| Crystal | Space group | Case | Theory | Result | experiment |
|---|---|---|---|---|---|
| monoclinic MgAuGaSe3 | No. 8 | - | LDA | DOS near EF (about ±0.2 eV) 0.042 states/eV per atom | - |
| VSb2 | I4/mcm | -3% biaxial strain in the (110) plane | LDA | DOS near EF (about ±0.2 eV) 0.758 states/eV per atom; energy difference ΔE with respect to the unstrained lattice 29.16 meV per atom; average in-plane stress (tensile positive) -8.710 GPa | - |
| orthorhombic ordered Sn0.25Si0.75 | No. 63 | -1% biaxial strain in the (001) plane | SG4 | DOS near EF (about ±0.2 eV) 0.201 states/eV per atom; energy difference ΔE with respect to the unstrained lattice 2.079 meV per atom; average in-plane stress (tensile positive) -1.515 GPa | - |
| trigonal In2Se (diindium selenide) | No. 164 | -1% biaxial strain in the (11-20) plane | r2SCAN+rVV10 | DOS near EF (about ±0.2 eV) 0.292 states/eV per atom; average Fermi velocity 8.532 10⁵ m/s | - |
| trigonal ordered Sn0.5Ge1.5C | No. 156 | - | PBEsol | DOS near EF (about ±0.2 eV) 0.150 states/eV per atom | - |
| tetragonal ScNiC2 | No. 129 | - | WC | DOS near EF (about ±0.2 eV) 0.426 states/eV per atom | - |
| Ti3Cu4 | I4/mmm | +2% biaxial strain in the (001) plane | HSE06 | DOS near EF (about ±0.2 eV) 0.310 states/eV per atom; spin polarisation near the Fermi level -7.25 %; maximum spin magnetic moment on a single atom 0.543 μ_B; energy difference ΔE with respect to the unstrained lattice 7.389 meV per atom; average in-plane stress (tensile positive) 4.005 GPa | unstrained Ti3Cu4 (I4/mmm): ordered moment = 0.17 μB (single crystal, for Ti, 5 K, single-crystal neutron diffraction) |
| BaCa2LaIr | P4/mmm | - | HSE06 | DOS near EF (about ±0.2 eV) 0.642 states/eV per atom | - |
| orthorhombic LaYGaSn | No. 38 | - | PBEsol | DOS near EF (about ±0.2 eV) 0.837 states/eV per atom; average Fermi velocity 2.655 10⁵ m/s; arithmetic mean of the Voigt and Reuss shear moduli 37.99 GPa; VRH Young's modulus 95.35 GPa; direction-averaged ωp 2.820 eV; ρ0λ averaged over transport directions 20.20 10⁻¹⁶ Ω m² | - |
| Ti3Ir2PtAl3 | P-62m | - | PBEsol | DOS near EF (about ±0.2 eV) 0.429 states/eV per atom; arithmetic mean of the Voigt and Reuss shear moduli 84.11 GPa; VRH Young's modulus 219.3 GPa; elastic stiffness coefficient c11 317.5 GPa; elastic stiffness coefficient c12 149.7 GPa; elastic stiffness coefficient c13 133.7 GPa | - |
| tetragonal Sc3ZrCu2 | No. 123 | - | r2SCAN | DOS near EF (about ±0.2 eV) 0.824 states/eV per atom | - |
| cubic Fe3PdO | No. 221 | on the lattice of Fe3PdN | SCAN | DOS near EF (about ±0.2 eV) 0.737 states/eV per atom; spin polarisation near the Fermi level -70.14 %; maximum spin magnetic moment on a single atom 2.811 μ_B | - |
| Ti2TaCd | Fm-3m | - | PBEsol | DOS near EF (about ±0.2 eV) 1.148 states/eV per atom; average Fermi velocity 2.645 10⁵ m/s; arithmetic mean of the Voigt and Reuss shear moduli 37.15 GPa; VRH Young's modulus 102.1 GPa; elastic stiffness coefficient c11 164.7 GPa; elastic stiffness coefficient c12 121.6 GPa | - |
| orthorhombic NbIrCuPt | No. 47 | - | PBEsol | DOS near EF (about ±0.2 eV) 0.903 states/eV per atom; average Fermi velocity 3.213 10⁵ m/s; arithmetic mean of the Voigt and Reuss shear moduli 74.87 GPa; VRH Young's modulus 205.1 GPa; direction-averaged ωp 5.009 eV; ρ0λ averaged over transport directions 8.025 10⁻¹⁶ Ω m² | - |
| V2Co3Ni | Cmmm | - | r2SCAN | DOS near EF (about ±0.2 eV) 1.129 states/eV per atom | - |
| tetragonal CuGa2S4 | No. 82 | - | r2SCAN | DOS near EF (about ±0.2 eV) 0.859 states/eV per atom | - |
| RhPt | R-3m | - | PBEsol | DOS near EF (about ±0.2 eV) 1.610 states/eV per atom; average Fermi velocity 3.969 10⁵ m/s | - |
| cubic PtIrSi | No. 216 | - | LDA | DOS near EF (about ±0.2 eV) 0.291 states/eV per atom; average Fermi velocity 10.58 10⁵ m/s; arithmetic mean of the Voigt and Reuss shear moduli 100.4 GPa; VRH Young's modulus 268.1 GPa; elastic stiffness coefficient c11 498.7 GPa; elastic stiffness coefficient c12 156.4 GPa | - |
| monoclinic MoAu2 | No. 15 | - | PBEsol | DOS near EF (about ±0.2 eV) 0.958 states/eV per atom; direction-averaged ωp 3.471 eV; ρ0λ averaged over transport directions 12.21 10⁻¹⁶ Ω m² | - |
| AgCu2Zn4 | I4/mmm | - | r2SCAN | DOS near EF (about ±0.2 eV) 0.208 states/eV per atom | - |
| B4N2AsP | Pm | at 1.5 GPa | r2SCAN+rVV10 | DOS near EF (about ±0.2 eV) 0.015 states/eV per atom | - |
| NaCl-type scandium monosulphide | - | -0.75% uniaxial strain along [001] | SOGGA | DOS near EF (about ±0.2 eV) 0.488 states/eV per atom; average Fermi velocity 7.761 10⁵ m/s; energy difference ΔE with respect to the unstrained lattice 0.969 meV per atom; uniaxial stress (+ tensile, − compressive) -2.283 GPa | - |
| Mo2PtCu | Pmm2 | - | rSCAN | DOS near EF (about ±0.2 eV) 0.551 states/eV per atom; average Fermi velocity 4.121 10⁵ m/s | - |
| Ni2CuAl | I4/mmm | -0.5% biaxial strain in the (001) plane | mBEEF | DOS near EF (about ±0.2 eV) 0.318 states/eV per atom; average Fermi velocity 6.906 10⁵ m/s; energy difference ΔE with respect to the unstrained lattice 0.343 meV per atom; average in-plane stress (tensile positive) -0.945 GPa | - |
| Pb5Ge2Si3 | Imm2 | - | r2SCAN | DOS near EF (about ±0.2 eV) 0.374 states/eV per atom | - |
| 1T-palladium diselenide | No. 164 | - | OFR2 | DOS near EF (about ±0.2 eV) 0.403 states/eV per atom; average Fermi velocity 5.306 10⁵ m/s | - |
| LaCoP | I41md | -0.8% biaxial strain in the (001) plane | r2SCAN+SOC | DOS near EF (about ±0.2 eV) 0.958 states/eV per atom; energy difference ΔE with respect to the unstrained lattice 1.275 meV per atom; average in-plane stress (tensile positive) -1.484 GPa | - |
| cubic ZrFe2Ga | No. 225 | - | MS2 | DOS near EF (about ±0.2 eV) 1.157 states/eV per atom; average Fermi velocity 1.952 10⁵ m/s; spin polarisation near the Fermi level -68.66 %; maximum spin magnetic moment on a single atom 0.429 μ_B | - |
| tetragonal LaPdHgGa2 | No. 119 | - | HSE06 | DOS near EF (about ±0.2 eV) 0.479 states/eV per atom | - |
| cubic HfTa | No. 227 | - | HISS | DOS near EF (about ±0.2 eV) 1.246 states/eV per atom; average Fermi velocity 3.488 10⁵ m/s | - |
| cubic FeGa | No. 221 | - | r2SCAN+rVV10 | DOS near EF (about ±0.2 eV) 0.985 states/eV per atom; average Fermi velocity 3.661 10⁵ m/s; spin polarisation near the Fermi level -72.22 %; maximum spin magnetic moment on a single atom 2.400 μ_B | - |
| rhombohedral Mg3Rh3In | No. 166 | - | r2SCAN+SOC | DOS near EF (about ±0.2 eV) 0.272 states/eV per atom | - |